First-principles data

Formula; Symmetry; Method; Result; experimental value
Mg2FeH6; Fm-3m; r²SCAN; bulk elastic modulus 85 GPa; bulk modulus 75.4 GPa (powder, high-pressure synchrotron X-ray diffraction)
SrTi(BO3)2; R-3, no. 148; r²SCAN shifted to the HSE06 gap; "refractive index for 589 nm light polarised normal to the c axis 1.95; c-axis refractive index at 589 nm 1.83"; -
K2PtTe2; Immm, no. 71; r²SCAN+rVV10 shifted to the HSE06 gap; "long-wavelength refractive index 2.53; high-frequency dielectric constant 6.39; real part of the complex refractive index at 589 nm 2.99; long-wavelength refractive-index anisotropy 0.864; birefringence at 589 nm 1.455; optical absorption edge at 1 μm⁻¹ (direct transitions only) 2.34 eV"; -
LaAuO3; Pbcm, no. 57; HSE; "calculated smallest direct gap 3.51 eV; calculated E_gap with SO coupling 3.45 eV; calculated minimum direct band gap with spin-orbit coupling 3.45 eV"; -
Sc2Ni3Pt3; Pmmm, no. 47; r²SCAN; "spontaneous magnetization 0.13 T; P(E_F) -67 %"; -
MgCu2P4; Fddd, no. 70; r²SCAN; "elastic constant C44 64.9 GPa; elastic constant C55 31.8 GPa; elastic constant C66 49.2 GPa"; -
LiGaTeS; Cc, no. 9; r²SCAN+SOC; "valence-band spin splitting Δ_v 13 meV; valence-band spin-splitting strength α_v 0.26 eV Å; spin splitting of the conduction band 35 meV; conduction-band spin-splitting coefficient α 0.58 eV Å"; -
Ba2CaV2Si4O14; P1, no. 1; r²SCAN+U; enthalpy of formation -3.05 eV/atom; -
MgMn2S4; P2/m, no. 10; r²SCAN; "effective mass of holes in a direction inclined at 21° to [101] 0.85 m₀; hole effective mass along the b axis 1.1 m₀; hole effective mass at 22° from the a axis 2.5 m₀"; -
RbTlSiSe3; C2/m; r²SCAN+rVV10; "first-neighbor distance r(Si–Se) 2.23 Å; first-neighbor distance r(Tl–Se) 3.04 Å; first-neighbor distance r(Rb–Se) 3.42 Å"; -
Lu2FeS4; Fd-3m, no. 227; r²SCAN; "Lu 5d electron count per atom (filled states) 1.9; Lu 4f electron count per atom (filled states) 14; barycentre of the filled part of the Lu 4f band referenced to the valence band edge E_v -4.86 eV; Fe 3d electron count per atom (filled states) 6.3; barycentre of the filled part of the Fe 3d band referenced to the valence band edge E_v -3.38 eV; S 3p electron count per atom (filled states) 4.8"; -
Li4Tb3TmSe8; R-3m, no. 166; r²SCAN shifted to the HSE06 gap; "refractive index for 589 nm light polarised normal to the c axis 2.70; c-axis refractive index at 589 nm 2.55"; -
Li3YSe3; R-3; r²SCAN; "bulk-to-shear modulus ratio 1.53; longitudinal sound velocity 4.54 km/s; transverse elastic wave velocity v_t 2.68 km/s; Debye velocity 2.97 km/s; Debye temperature 315 K; minimum lattice thermal conductivity κ_min 0.70 W m-1 K-1"; -
CaSbO2I; P21/m, no. 11; r²SCAN; "convex hull distance ΔE_hull 14 meV/atom; cohesive energy per atom 4.32 eV/atom; crystallographic density D_x 4.79 g/cm3; E_form (SOC) -1.995 eV/atom"; -
Ba6RhS2Br3; C2/m, no. 12; HSE; calculated spin-resolved band gap (one channel) 1.59 eV; -
Ti2Pt9Au; P4/mmm, no. 123; r²SCAN; enthalpy of formation -0.65 eV/atom; -